Ti<sub>2</sub>CS MAX phase, at p = 2.5 GPa
functional: r2SCAN meta-GGA
volume: 12 Å³ per atom
expt.: Ti2CS (P63/mmc) at ambient pressure: volume 12.49 Å³/atom (diffraction)

ordered Sc<sub>0.5</sub>Ga<sub>0.5</sub>N in P3m1, No. 156, -1.5% (0001) biaxial strain
functional: RPBE
energy relative to the unstrained cell: 4.668 meV/atom
mean in-plane stress, positive in tension: -3.700 GPa

rutile tin(IV) oxide, +4.5% (001) biaxial strain
functional: DFT (PBEsol)
lattice constant a: 4.988 Å
lattice constant c: 3.132 Å
density: 6.424 g/cm³
mean distance to the nearest neighbour: 2.072 Å
shortest distance from Sn to its first shell of neighbours: 2.072 Å
longest distance from Sn to its first shell of neighbours: 2.171 Å
expt.: unstrained SnO2 (cassiterite, P42/mnm): density 6.99 g/cm³ (pure material); unstrained SnO2 (rutile type, P42/mnm): a = 4.72, c = 3.16 Å

YGaN2 in P3m1
functional: DFT (PBE)
calculated band gap: 1.0 eV

InAl2P3 in I-4m2
functional: GFN1-xTB (tight binding)
volume: 23 Å³ per atom

Mo<sub>3</sub>Ni in Pm-3m, No. 221
functional: DFT (PBE)
lowest optical phonon at the zone centre (negative if imaginary): 179.9 cm⁻¹

RhCuAl4 in I422
functional: DFT (PBEsol)
resistivity times mean free path, ρλ (along c): 12.87 10⁻¹⁶ Ω m²
Poisson's ratio (Hill average): 0.366
longitudinal speed of sound in a polycrystal: 5.873 km/s
transverse speed of sound in a polycrystal: 2.701 km/s
elastic Debye temperature: 368.5 K

ordered Ga<sub>0.5</sub>Al<sub>0.5</sub>As in P3m1, No. 156, +3.6% uniaxial strain parallel to [0001]
functional: DFT (PBEsol)
remark: without LO-TO splitting
top optical phonon: 346 cm⁻¹

smithsonite (zinc(II) carbonate)
functional: PBE+D4
mean electron mass: 0.69 electron masses

SnCaN2 in R-3m, #166
functional: DFT (PBEsol)
remark: doubtful: the cell is unstable against strain in DFT
elastic constant C11: 86.76 GPa
elastic constant C12: 32.99 GPa
elastic constant C13: 41.40 GPa
elastic constant C33: 209.3 GPa
elastic constant C44: -18.27 GPa

InAl<sub>2</sub>As<sub>2</sub>Sb in I-4m2, No. 119, with the lattice vectors of GaAl<sub>2</sub>As<sub>2</sub>Sb
functional: DFT (PBEsol)
mean electron mass: 0.14 electron masses

α-aluminium trifluoride
functional: DFT (PBEsol)
static permittivity: 5
expt.: static permittivity 6

marcasite-type ruthenium diarsenide
functional: DFT (PBEsol)
volume: 17 Å³ per atom
expt.: volume 16.61 Å³/atom (diffraction)

wurtzite boron monophosphide, at p = 2 GPa
functional: GFN1-xTB (tight binding)
remark: doubtful
mean electron mass: 0.55 electron masses
expt.: BP (zincblende, F-43m) at ambient pressure: electron mass 0.67 m_e (300 K)

CaCd<sub>2</sub>P<sub>2</sub> in P-3m1, No. 164
functional: DFT (PBEsol)
volume: 22 Å³ per atom
expt.: volume 22.28 Å³/atom (diffraction)

Ti<sub>2</sub>CuAl in Pmm2, No. 25, with the lattice vectors of Ru<sub>2</sub>CuAl
functional: DFT (PBEsol)
mean distance to the nearest neighbour: 2.587 Å
mean distance from the Ti site to its 12 nearest neighbours: 2.650 Å

LiAgCl2 in P4/mmm
functional: DFT (PBE)
calculated band gap: 1.3 eV

TaMo<sub>2</sub> in Fmmm, No. 69
functional: DFT (PBEsol)
remark: without LO-TO splitting
top optical phonon: 244 cm⁻¹

Sc4CuAu3 in Im-3m
functional: DFT (PBEsol)
density of states within about 0.4 eV of the Fermi level: 0.813 states/eV per atom
highest zone-centre vibration of the computed cell: 233.7 cm⁻¹

BaGaGeH in P3m1, No. 156
functional: DFT (PBEsol)
remark: doubtful
mean distance to the nearest neighbour: 2.140 Å
mean distance from the Ga site to its first shell of neighbours: 1.732 Å

rocksalt sodium bromide
functional: DFT (PBEsol)
remark: without LO-TO splitting
top optical phonon: 138 cm⁻¹
expt.: NaBr (Fm-3m): highest zone-centre phonon 135 cm⁻¹ (film, far-infrared transmission)

TiSiC2 in P3m1, +2% uniaxial strain along [1-100]
functional: DFT (PBEsol)
remark: doubtful: the k-points may have missed a band edge, or a crossing of bands
calculated band gap: 1.1 eV

ordered CdSe<sub>0.75</sub>S<sub>0.25</sub> in P-43m, No. 215
functional: PBE+D3(BJ)
remark: doubtful: it includes the strain energy of another functional's geometry
energy of formation: -0.6 eV per atom

cadmium monosulfide (CdS) in P6<sub>3</sub>mc, No. 186, with the lattice vectors of CdSe
functional: HSE06 hybrid DFT
calculated smallest direct gap: 1.920 eV
expt.: unstrained CdS (hexagonal, P63mc): band gap 2.42 eV

zinc-blende GaAs in F-43m, -2% biaxial strain in the (001) plane
functional: Tersoff (force field)
volume: 22 Å³ per atom
expt.: unstrained GaAs (F-43m): volume 22.59 Å³/atom (diffraction)

NaAsCO in R3m, No. 160
functional: r2SCAN meta-GGA
calculated band gap: 3.2 eV

zincblende gallium monophosphide in F-43m, No. 216, -0.75% (001) biaxial strain
functional: PBE+rVV10L
hole mass (harmonic mean over directions): 0.205 m_e
energy relative to the unstrained cell: 1.092 meV/atom
mean in-plane stress, positive in tension: -1.036 GPa
expt.: unstrained GaP (F-43m): hole mass 0.67 m_e (300 K)

ScYAlN<sub>3</sub> in P3m1, No. 156
functional: DFT (PBEsol)
energy of formation: -1.6 eV per atom

ScAu in Pm-3m
functional: AM05
volume: 19 Å³ per atom
expt.: volume 19.14 Å³/atom (diffraction)

Li2IrGa in F-43m
functional: optB88-vdW
volume: 14 Å³ per atom
expt.: Li2IrGa (Fm-3m): volume 13.77 Å³/atom (diffraction)

wurtzite BeO in P63mc
functional: PET-OMAD-S (machine-learned potential)
elastic constant C44: 121.8 GPa
Poisson's ratio (Hill average): 0.222
longitudinal speed of sound in a polycrystal: 11.51 km/s
transverse speed of sound in a polycrystal: 6.883 km/s
elastic Debye temperature: 1193 K
expt.: C44 148 GPa (bromellite), Poisson's ratio 0.26 (ceramic), longitudinal speed of sound 12.391 km/s (wurtzite, 298 K, Hill average of single-crystal elastic constants, ultrasonic pulse), transverse speed of sound 7.03 km/s (ceramic, Thermalox grade, sample density 2.84 g/cm3), Debye temperature 1173 K (approximate)

CaMg<sub>2</sub>Sb<sub>2</sub> in P-3m1, No. 164, +0.5% (0001) biaxial strain
functional: HSE06 hybrid DFT
calculated smallest direct gap: 1.909 eV